Simulation summary

crystal & space group & system & observed & method & remark & result \\
\hline
LiPN2 & I-42d & - & - & HSE06@PBE & - & calculated direct gap E_g,dir 5.949 eV \\
Ti2CS & P63/mmc & +1% biaxial strain in the (0001) plane & unstrained Ti2CS (MAX phase, P63/mmc): resistivity = 52 μΩ cm (300 K, residual resistivity ratio 2.3) & DFT-PBEsol & - & intrinsic resistivity at 300 K 16.0 micro-ohm cm \\
rock-salt MgSe & Fm-3m & - & - & DFT-PBEsol & without LO-TO splitting & top zone-centre optical mode 190 cm^-1 \\
δ-AuSn & - & +1.6% biaxial strain in the (11-20) plane & unstrained AuSn (P63/mmc): resistivity = 8 μΩ cm (298 K) & DFT-PBEsol & - & intrinsic resistivity at 300 K 11.1 micro-ohm cm \\
RbYS2 & R-3m & - & - & MS2 & - & calculated direct gap E_g,dir 3.358 eV \\
RbAgBr2 & P4/mmm & - & - & PET-OMAD-S (machine-learned potential) & doubtful: the cell and its end members may not have kept one structure & mixing energy relative to RbBr and AgBr in the Fm-3m structure 178.1 meV atom⁻¹ \\
galena (PbS) & Fm-3m & +2.4% biaxial strain in the (001) plane & - & DFT-PBEsol & - & E(ε) − E(0) 13.33 meV atom⁻¹; mean in-plane stress (negative in compression) 3.301 GPa \\
TaSiC2 & R-3m & - & - & PET-MAD-S 1.6 (machine-learned potential) & - & arithmetic mean of the Voigt and Reuss shear moduli 132.7 GPa; Hill Young's modulus E_H 340.6 GPa; second-order elastic constant C11 452.8 GPa; second-order elastic constant C12 173.8 GPa; second-order elastic constant C13 122.4 GPa; second-order elastic constant C33 623.8 GPa \\
Pb & Fm-3m & - & Poisson's ratio = 0.45 (approximate), longitudinal speed of sound = 2160 m/s (298 K, annealed), transverse speed of sound = 710 m/s (fcc, 293 K), Debye temperature = 88 K (fcc) & PET-OMAD-S (machine-learned potential) & - & ν (Hill average) 0.403; aggregate compressional wave velocity V_P 2.084 km/s; transverse wave speed c_T in a polycrystalline solid 0.840 km/s; Debye temperature (elastic) 91.10 K \\
ScGaN2 & P3m1 & - & - & DFT-PBE & - & hole eff. mass (directional harmonic avg.) 2.433 mₑ \\
delafossite CuAlO2 & R-3m & - & - & BLYP & - & arithmetic mean of the Voigt and Reuss shear moduli 68.22 GPa; Hill Young's modulus E_H 176.3 GPa; second-order elastic constant C11 239.7 GPa; second-order elastic constant C12 55.98 GPa; second-order elastic constant C13 65.73 GPa \\
diamond cubic Si & Fd-3m & - & smallest direct gap = 3.4 eV (300 K) & PBE0@PBE & - & calculated direct gap E_g,dir 3.912 eV \\
CrB-type CaSi & - & - & resistivity = 282 μΩ cm (polycrystal, 273 K) & DFT-PBEsol & - & intrinsic resistivity at 300 K 32.4 micro-ohm cm \\
HgCd2S3 & P3m1 & - & - & DFT-PBEsol & without LO-TO splitting & top zone-centre optical mode 291 cm^-1 \\
zinc-blende GaSb & - & - & band gap = 0.7 eV (ZnS type, 298 K) & DFT-PBEsol & doubtful: the gap is so narrow that the bands may be crossed or inverted & calculated direct gap E_g,dir 0.017 eV \\
calcite-type AlBO3 & R-3c & - & - & HSE06@PBE & - & calculated direct gap E_g,dir 8.112 eV \\